Computed values

high-pressure orthorhombic tungsten dioxide by r2SCAN+U -> V/N 11 Å^3/atom [measured: WO2 (P21/c): volume 11.09 Å³/atom (diffraction)]
kesterite copper zinc germanium selenide by r2SCAN+rVV10 -> V/N 21 Å^3/atom [measured: Cu2ZnGeSe4 (I-42m): volume 21.73 Å³/atom (diffraction)]
AuReTaTi in P4/nmm by DFT (PBEsol) -> V/N 16 Å^3/atom
Ga3Ti in Pm-3m by DFT (r2SCAN) -> V/N 15 Å^3/atom [measured: Ga3Ti (I4/mmm): volume 15.67 Å³/atom (diffraction)]
HfLi2N2 in P-3m1 by DFT (r2SCAN) -> V/N 10 Å^3/atom
BeAu2Pt3Mg3 in P-62m by DFT (r2SCAN) -> V/N 15 Å^3/atom
Mg5Cs6As4S2 in Ibam by HSE06+D3 -> V/N 30 Å^3/atom
Zn2Ag2NaKSi2O8 in P1 by DFT (r2SCAN) -> V/N 13 Å^3/atom
Ti3MgLi2O8 in P4332 by DFT (PBEsol) -> V/N 10 Å^3/atom
rock-salt TiC in Fm-3m by DFT (r2SCAN) -> V/N 10 Å^3/atom [measured: volume 10.13 Å³/atom (diffraction)]
Cr4Gd4SiO20 in I41/a by DFT (r2SCAN) -> V/N 13 Å^3/atom
W4Na15O20 in P-1 by r2SCANh -> V/N 12 Å^3/atom
ScNi2P2 in P-3m1 by DFT (r2SCAN) -> V/N 14 Å^3/atom
Zr5Ge3 in Pnma by DFT (r2SCAN) -> V/N 20 Å^3/atom
Be2Ta3B4 in C2/m by DFT (r2SCAN) -> V/N 10 Å^3/atom
Cd2TeS in R3m by DFT (r2SCAN) -> V/N 30 Å^3/atom